HSE06 gives ordered Pt3Te1.5Se0.5 (R3, No. 146) a calculated VBM–CBM gap of 0.00 eV.
HISS+SOC gives AgCs4I3 (Cmmm, No. 65) a calculated VBM–CBM gap of 2.57 eV.
HSE12 predicts that GaSc5N6 (P2/m, No. 10) has a calculated VBM–CBM gap of 1.70 eV.
sX-LDA gives gamma-trisilicon tetranitride ((111) plane strained biaxially by +3%) a calculated VBM–CBM gap of 3.75 eV. Measurements on unstrained Si3N4 (Fd-3m) find a band gap of 4.85 eV (powder, soft X-ray emission and absorption).
HISS gives TaW3 (R-3m, No. 166) a calculated VBM–CBM gap of 0.00 eV.
HSE06 gives Sc2YAl2N5 (R3m) (+3% biaxial strain in the (0001) plane) a calculated VBM–CBM gap of 1.25 eV.
PBEsol+DMFT predicts that PdRuAs (P4/nmm, No. 129) has a calculated VBM–CBM gap of 0.00 eV.
PBEsol predicts that ilmenite sodium niobium oxide has a calculated VBM–CBM gap of 4.12 eV. Experimentally, NaNbO3 (Pbcm) has a band gap of 3.28 eV (approximate).
PBEsol gives RhLaP (I41md, No. 109) (uniaxial strain ε = -1.6% along [110]) a calculated VBM–CBM gap of 0.00 eV. Experimentally, unstrained RhLaP (I41md) has a band gap of 0 eV (a metal, no gap).
DD-r2SCANH predicts that InVO4 (Cmcm) (-0.75% biaxial strain in the (100) plane) has a calculated VBM–CBM gap of 5.87 eV.
HISS gives Mo4CoP (I422) a calculated VBM–CBM gap of 0.00 eV.
HSE06 predicts that CaLa2GeN (P4/mmm) has a calculated VBM–CBM gap of 0.00 eV.